First-principles data

* Cs2NaBiCl6 (Fm-3m), (110) surface: r²SCAN+rVV10 VBM depth below vacuum 6.67 eV
* NaLi3GeO4 (I41/a): r2SCAN K0 65 GPa
* Fe3Co4Al (R-3m, no. 166): r2SCAN K0 206 GPa
* Mg7Cu8CdP8 (Pm): r2SCAN K0 100 GPa
* (10-12)-oriented TiCuSn surface (P6_3mc, no. 186), slab: large: RPBE E_ads(H) from RPBE -0.48 eV
* (100)-oriented Sc4RuCl6 surface (Pbam, no. 55): r²SCAN+rVV10 surface formation energy 0.25 J m⁻²
* Hf2NiSi4SbTe (Cmmm, no. 65): r2SCAN K0 104 GPa
* SrCaF4 (P4/mmm, no. 123): a hybrid's calculation of manganese's light (HSE06 ΔSCF on r²SCAN+U's structure, scaled to measurement) emission energy Eem of Mn²⁺ 2.4 eV
* Ce2N (R-3m): r2SCAN computed Eg 0.00 eV
* MnAsO4 (P2_1/c, no. 14): r2SCAN magnetization M 0.00 μB per atom
* Hf2V2C3As (P6_3/mmc, no. 194): PBEsol atomic volume 11.9 Å^3/atom
* (110)-oriented LaCoSi surface (P2_13, no. 198), without spin polarization: r2SCAN work function φ 2.63 eV [measured: LaCoSi (P4/nmm): work function = 2.7 eV]
* Na2SrTeI2 (Ibam, no. 72): r²SCAN+rVV10 (remark: or more) effective hole mass mh* along the direction of largest mass 50 m₀
* TeO3 (Cmcm), start: r²SCAN: G0W0 from r²SCAN minimum direct G0W0 band gap (r2SCAN starting point) 3.23 eV, difference between the direct and fundamental band gaps (G0W0 from r2SCAN) 0.00 eV
* (2-1-13)-oriented InMo3Re3Te6Se2 surface (R3, no. 146): r²SCAN+rVV10 surface formation energy 0.52 J m⁻²
* (001)-oriented BaLaNiPd surface (Pmmn, no. 59), without spin polarization: r²SCAN+rVV10 surface formation energy 0.32 J m⁻²
* MnZrN2 (Pnma, no. 62): HSE06 largest local moment 4.02 μB, spontaneous magnetization 0.00 T
* PbTe23S12O84 (P1, no. 1): r²SCAN+rVV10 E_form -1.26 eV atom⁻¹
* NiCoTe2 (P-3m1), (10-11) surface: r2SCAN surface formation energy 0.37 J m⁻²
* TiH6C2P2O6 (P6_3, no. 173): r²SCAN+rVV10 magnetization M 0.00 μB per atom
* AcAlN2 (Pmmn, no. 59): r2SCAN computed minimum direct energy gap 1.00 eV
* Ni3P (I4/m, no. 87): r2SCAN E_form -0.36 eV atom⁻¹ [measured: Ni3P (I-4): formation enthalpy = -50.2 kcal/mol (298 K)]
* BeSnP2 (Pna2_1, no. 33): HSE06 computed minimum direct energy gap 1.58 eV, computed band gap including spin-orbit coupling 1.47 eV
* (010)-oriented CaHf15C8N8 surface (Pm, no. 6): LDA surface formation energy 1.73 J m⁻²